B2 RuAl (Pm-3m), at 3 GPa; DFT-PBE; average volume per atom: 13 Å3/atom [experiment: RuAl (Pm-3m) at ambient pressure: volume 13.39 Å³/atom (diffraction)]
C2 Co1 Ni1 O6 (R-3), +1.6% biaxial strain in the (10-10) plane; PET-OMat-S (machine-learned potential); average volume per atom: 10 Å3/atom
Ni4AgCuSn2 (P4/mmm); SevenNet-l3i5 (machine-learned potential) (remark: doubtful: it relaxed to a cell whose proportions differ from the given one's by over 8%); average volume per atom: 14 Å3/atom
SbCoO2S (Pmm2); rev-vdW-DF2 (remark: not the ground state); average volume per atom: 15 Å3/atom
ordered PbSe0.5Te0.5 (P-6m2), at 8 GPa; DFT-PBEsol; average volume per atom: 33 Å3/atom
In1 Rb1 S2 (I-42d), at 3 GPa; MACE-MPA-0 (machine-learned potential); average volume per atom: 28 Å3/atom [experiment: In1 Rb1 S2 (C2/c) at ambient pressure: volume 29.33 Å³/atom (diffraction)]
cubic perovskite PbTiO3; PBE+U; average volume per atom: 13 Å3/atom [experiment: PbTiO3 (P4mm): volume 12.66 Å³/atom (90 K, diffraction)]
PbTiO2Te (P4/mmm); DFT-PBEsol; average volume per atom: 18 Å3/atom
Cu (Fm-3m); DFT-PBEsol; average volume per atom: 11 Å3/atom [experiment: volume 11.79 Å³/atom (293 K, diffraction)]
Al2 Bi3 Fe1 O9 (P4/mmm); PET-OMat-S (machine-learned potential); average volume per atom: 11 Å3/atom
ordered LaSb0.25As0.75 (Pm-3m); AM05; average volume per atom: 30 Å3/atom
Al1 O4 Ta1 (Cmmm); DFT (r2SCAN); average volume per atom: 10 Å3/atom [experiment: Al1 O4 Ta1 (C2/m): volume 11.73 Å³/atom (diffraction)]
O2 Si1 (C2), -1.5% biaxial strain in the (001) plane; non-SCC DFTB (tight binding); average volume per atom: 16 Å3/atom [experiment: unstrained O2 Si1 (P3221): volume 12.55 Å³/atom (diffraction)]
ScSiGeNbO8 (I-4m2); DFT (r2SCAN); average volume per atom: 11 Å3/atom
Hf1 N2 Ta1 (P-6m2), +1% uniaxial strain along [0001]; DFT-PBE; average volume per atom: 11 Å3/atom
Cd4 Se4 Te1 Zn1 (R3m), -2% uniaxial strain along [0001]; DFT-PBE; average volume per atom: 30 Å3/atom
orthorhombic CuSe, +2.25% uniaxial strain along [001]; DFT-PBE; average volume per atom: 21 Å3/atom [experiment: unstrained CuSe (P63/mmc): volume 19.31 Å³/atom (diffraction)]
ordered AlP0.5Sb0.5 (P3m1), at 3 GPa; DFT-PBE; average volume per atom: 24 Å3/atom
CdHgZn2S4 (Cm); DFT (r2SCAN); average volume per atom: 23 Å3/atom
zinc-blende ZnTe, at 4 GPa; DFT-PBE; average volume per atom: 27 Å3/atom [experiment: ZnTe (F-43m) at ambient pressure: volume 28.08 Å³/atom (diffraction)]
γ-Ni; revPBE; average volume per atom: 11 Å3/atom [experiment: volume 10.94 Å³/atom (293 K, diffraction)]
Li1 O3 Os1 (R-3c), -1.5% biaxial strain in the (0001) plane; LAK; average volume per atom: 10 Å3/atom
ordered NiSi0.25Ge0.75 (Pm), +1% uniaxial strain along [010]; PET-OMat-S (machine-learned potential); average volume per atom: 13 Å3/atom
tetragonal perovskite SrSnO3; DFT (LDA); average volume per atom: 13 Å3/atom [experiment: SrSnO3 (Pnma): volume 13.07 Å³/atom (diffraction)]